{"formula": "(0 0 1) TiAu₂Zn₂ surface", "sg": "Cmcm, No. 63", "case": "6.5 Å thick", "xc": "HSE06 hybrid DFT", "theoretical band gap [eV]": 0.0}
{"formula": "Co₄PdPt₅Ni₂", "sg": "P1, No. 1", "xc": "DFT (PBEsol)", "theoretical band gap [eV]": 0.0}
{"formula": "(1 1 0) CaZn₂Al₂ surface", "sg": "P4/nmm, No. 129", "case": "4.1 Å thick", "xc": "r2SCAN meta-GGA", "theoretical band gap [eV]": 0.0}
{"formula": "(1 0 0) LaIrAl₃ surface", "sg": "I4mm, No. 107", "case": "8.6 Å thick", "xc": "LDA (VWN)", "theoretical band gap [eV]": 0.0}
{"formula": "SnPb3HgSe5", "sg": "Cm", "xc": "r2SCAN meta-GGA", "remark": "doubtful: the cells may differ in a second way, such as a distortion that only some of them made, so their differences needn't come from the stated change", "theoretical band gap [eV]": 0.4}
{"formula": "(1 1 0) La₂AuCu surface", "sg": "Pmn2₁, No. 31", "case": "7.9 Å thick", "xc": "r2SCAN meta-GGA", "theoretical band gap [eV]": 0.0}
{"formula": "MnCo₂", "sg": "Cmcm, No. 63", "xc": "vdW-DF2", "theoretical band gap [eV]": 0.0}
{"formula": "PdPtOCl2", "sg": "C2/c", "xc": "HSE06 hybrid DFT", "theoretical band gap [eV]": 2.3}
{"formula": "AgP3O8", "sg": "C2/m", "xc": "HSE06 hybrid DFT", "theoretical band gap [eV]": 5.1}
{"formula": "La₂CSe", "sg": "R3̄m, No. 166", "xc": "HSEsol", "theoretical band gap [eV]": 0.3}
{"formula": "(1 1 0) Bi₂Si₂O₇ surface", "sg": "C2/m, No. 12", "case": "16.7 Å thick", "xc": "r2SCAN meta-GGA", "theoretical band gap [eV]": 2.8}
{"formula": "MgZn₂O₃", "sg": "P3̄m1, No. 164", "xc": "HSE12s", "theoretical band gap [eV]": 4.2, "measured": "MgZn2O3 (alloy, P63mc): band gap = 3.99 eV (film, optical transmission)"}
{"formula": "HoVO4", "sg": "I41/amd", "case": "(100) surface, 3.6 Å film", "xc": "r2SCAN meta-GGA", "theoretical band gap [eV]": 2.2, "measured": "bulk HoVO4 (I41/amd): band gap = 3.79 eV (optical absorption)"}
{"formula": "(1 1 0) Pd₃Cu₂ surface", "sg": "P4/mmm, No. 123", "case": "7.7 Å thick", "xc": "DFT (PBEsol)", "theoretical band gap [eV]": 0.0}
{"formula": "PtRh₅Al₆", "sg": "Cmmm, No. 65", "xc": "HISS", "theoretical band gap [eV]": 0.0}
{"formula": "(0 1 0) Pb₃SSe₂ surface", "sg": "C2/c, No. 15", "case": "19.2 Å thick", "xc": "SCAN+rVV10", "theoretical band gap [eV]": 0.4}